Na2La2Ti3O10 (I4/mmm): theory against experiment

### Volume
| source | value | notes |
|---|---|---|
| SevenNet-l3i5+D3(BJ) (machine-learned potential) | 12.43 Å³/atom | calculated |
| PBEsol | 12.27 Å³/atom | calculated |
| r²SCAN | 12.42 Å³/atom | calculated |
| the RPA on the volume (on PBEsol's orbitals) | 12.39 Å³/atom | calculated |
| r2SCAN+D3(BJ) | 12.27 Å³/atom | calculated |
| PET-OMAD-S (machine-learned potential) | 12.41 Å³/atom | calculated |
| PET-OMat-S (machine-learned potential) | 12.71 Å³/atom | calculated |
| PBE | 12.69 Å³/atom | calculated |
| experiment | 12.36 Å³/atom | diffraction |

### Band gap
| source | value | notes |
|---|---|---|
| LDA | 2.03 eV | calculated |
| r2SCAN+D3(BJ) | 2.59 eV | calculated |
| PBE | 2.11 eV | calculated |
| GW (G0W0@r2SCAN) | 4.12 eV | calculated |
| WC | 2.09 eV | calculated |
| B3LYP | 3.97 eV | calculated |
| HSE06 | 3.66 eV | calculated |
| PBEsol | 2.10 eV | calculated |
| r²SCAN | 2.59 eV | calculated |
| experiment | 3.5 eV | powder |

### Highest zone-center phonon (calculated without LO-TO splitting)
| source | value | notes |
|---|---|---|
| r²SCAN | 914 cm⁻¹ | calculated |
| experiment | 902 cm⁻¹ | powder, Raman spectroscopy |